Computed values

When LiAlO2 (lithium metaaluminate) [#166] is calculated with LDA, the average volume per atom is 9.5 Å3/atom. In the lab, LiAlO2 (P41212) shows a volume of 10.43 Å³/atom (345 K, diffraction).
We ran PET-OMat-S (machine-learned potential) on AlGaInP3 [#156] and found that its elastic stiffness coefficient c44 is 35.36 GPa.
When ordered Rb0.5K0.5Au [#225] (under an applied pressure of 1 GPa) is calculated with optB88-vdW (remark: without LO-TO splitting), the highest Γ-point phonon frequency is 120 cm⁻¹.
When SnCdS2 [P4/mmm] is calculated with rVV10, the lattice parameter a is 4.037 Å, the c lattice constant is 5.705 Å, the ρ is 5.273 g/cm^3 and the average nearest-neighbor distance ⟨dNN⟩ is 2.853 Å.
We ran HSE06@PBE on ordered Mg0.25Zn0.75Te [#156] (using the CdZn3Te4 cell parameters) and found that its computed Eg^dir is 1.925 eV. When unstrained Mg0.25Zn0.75Te (alloy, F-43m) is measured, the band gap is 2.4 eV (UV-vis-NIR transmittance).
When TiVSi4 [Amm2] is calculated with SevenNet-0 (machine-learned potential), the bulk modulus is 144 GPa.
We ran PET-OMat-S+D3(BJ) (machine-learned potential) on PtSnS4 [#10] (biaxial ε∥ = -1%, (100) plane) and found that its lowest zone-centre optic mode frequency (negative when imaginary) is 102.0 cm⁻¹.
When TiCo2CaO6 [#155] is calculated with BLYP, the computed Eg^dir is 0.346 eV.
When ZrNi4Zn [F-43m] (-0.8% uniaxial strain along [001]) is calculated with SevenNet-0 (machine-learned potential), the strain energy is 0.284 meV per atom and the uniaxial stress σ (positive in tension) is -0.868 GPa.
When Pt3Co2Si10 [#139] is calculated with MACE-MPA-0 (machine-learned potential), the average volume per atom is 15.0 Å3/atom.
When 24R-carborundum (biaxial ε∥ = +0.5%, (0001) plane) is calculated with PET-OMat-S (machine-learned potential), the average volume per atom is 10.6 Å3/atom. Experiment gives unstrained SiC (24-layer polytype, R3m) a volume of 10.37 Å³/atom (diffraction).
When MnS [P63/mmc] (at 10 GPa) is calculated with r²SCAN, the density of states within about 0.2 eV of the Fermi energy is 0.139 states/eV per atom and the maximum atom-resolved spin moment is 3.231 μ_B. When MnS (α, Fm-3m) at ambient pressure is measured, the ordered moment is 5 μB (for Mn, 4.2 K).
When Fe3CrO6 [#146] is calculated with r²SCAN, the maximum atom-resolved spin moment is 4.042 μ_B.
When L11 NiCu [R-3m] (+3% uniaxial strain along [0001]) is calculated with PBEsol, the lattice parameter a is 2.457 Å, the c lattice constant is 12.56 Å, the ρ is 9.267 g/cm^3, the average nearest-neighbor distance ⟨dNN⟩ is 2.457 Å, the minimum distance from Ni to its nearest neighbors is 2.457 Å and the longest Ni bond length in the first coordination shell is 2.529 Å.
When InGa2As3 [Pm] (Pm order with 44% unlike pairs) is calculated with r²SCAN, the ρ is 5.403 g/cm^3, the average nearest-neighbor distance ⟨dNN⟩ is 2.477 Å, the lattice parameter a is 7.126 Å, the cell parameter along the b axis is 4.108 Å, the c lattice constant is 10.06 Å and the angle between the a and c axes of the conventional cell is 90.02 degrees.
We ran GLLB-SC on spinel germanium(IV) nitride (remark: doubtful) and found that its hole conductivity effective mass (directional harmonic mean) is 0.921 mₑ.
We ran HSE06@PBE on MgCd2STe2 [Imm2] and found that its computed Eg^dir is 1.565 eV.
We ran non-SCC DFTB (tight binding) on SiO2 [I-4m2] (+0.75% biaxial strain in the (100) plane) and found that its average volume per atom is 20.1 Å3/atom. When unstrained SiO2 (P3221) is measured, the volume is 12.55 Å³/atom (diffraction).
When a sheet of CeLaTe6 is calculated with r²SCAN (remark: doubtful), the vacuum work function is 4.99 eV.
We ran SCAN on ZnPtSi [#216] and found that its computed electronic band gap is 0.00 eV.
When AlGa4ScN6 [#8] is calculated with PBE, the G_VRH is 85.36 GPa, the VRH Young's modulus is 219.0 GPa, the ν (Hill average) is 0.283, the polycrystalline longitudinal sound velocity is 7.498 km s⁻¹ and the polycrystalline shear wave velocity is 4.128 km s⁻¹.
When Al4Se3S [P-6m2] is calculated with PBE+D3(BJ), the formation enthalpy is -0.71 eV/atom.
When AlCo2Ti [#123] (biaxial ε∥ = +2%, (110) plane) is calculated with EAM (force field), the average volume per atom is 13.8 Å3/atom.
When PtAs2 [Pa-3] is calculated with PBE, the lowest zone-centre optic mode frequency (negative when imaginary) is 97.39 cm⁻¹.